How well do first-principles methods describe tetradymite-type Bi2Te2Se (R-3m)?

### Lattice thermal conductivity at 300 K
| source | value | notes |
|---|---|---|
| Boltzmann equation in r2SCAN+D4 | 1.81 W/(m K) | calculated |
| r2SCAN+rVV10 | 1.9 W/(m K) | calculated |
| Boltzmann equation in r2SCAN+rVV10 | 1.87 W/(m K) | calculated |
| measured | 1.56 W/(m K) | thermal conductivity, conductivity 0.85e4 S/m |
| measured | 0.013 W/(cm K), or 1.3 W/(m K) | thermal conductivity, 300 K, lattice part, n-type |

### Density
| source | value | notes |
|---|---|---|
| r2SCAN+D3(BJ) | 7.583 g/cm³ | calculated |
| optB86b-vdW | 7.62 g/cm³ | calculated |
| rVV10 | 7.25 g/cm³ | calculated |
| optB88-vdW | 7.42 g/cm³ | calculated |
| r2SCAN+D4 | 7.48 g/cm³ | calculated |
| vdW-DF-cx | 7.8 g/cm³ | calculated |
| r2SCAN+rVV10 | 7.56 g/cm³ | calculated |
| rev-vdW-DF2 | 7.59 g/cm³ | calculated |
| r2SCAN | 7.24 g/cm³ | calculated |
| HSE06+D3 | 7.668 g/cm³ | calculated |
| r2SCAN+D3 | 7.56 g/cm³ | calculated |
| measured | 8.08 g/cm³ | kawazulite, calculated from X-ray cell |
| measured | 7.5 g/cm³ | kawazulite |

### Band gap
| source | value | notes |
|---|---|---|
| vdW-DF-cx | 0.08 eV | calculated |
| GW (G0W0 from r2SCAN) | 0.67 eV | calculated |
| LDA | 0.18 eV | calculated |
| PBEsol+D3 | 0.00 eV | calculated |
| HSE06+D3 | 0.64 eV | calculated |
| EV93 | 0.61 eV | calculated |
| TM | 0.37 eV | calculated |
| r2SCAN+D3(BJ) | 0.53 eV | calculated |
| vdW-DF2 | 0.30 eV | calculated |
| PBE0 | 1.18 eV | calculated |
| RPBE+D3(BJ) | 0.33 eV | calculated |
| HSE06 | 0.71 eV | calculated |
| r2SCAN | 0.52 eV | calculated |
| HSEsol | 0.58 eV | calculated |
| measured | 0.3 eV | - |
| measured | 0.28 eV | kawazulite, rhombohedral tetradymite-type, 295 K, infrared transmission |
| measured | 0.26 eV | tetradymite, rhombohedral, powder, 300 K, diffuse reflectance FT-IR |
| measured | 0.29 eV | maximum of Bi2Te3-Bi2Se3 alloy series, near this composition |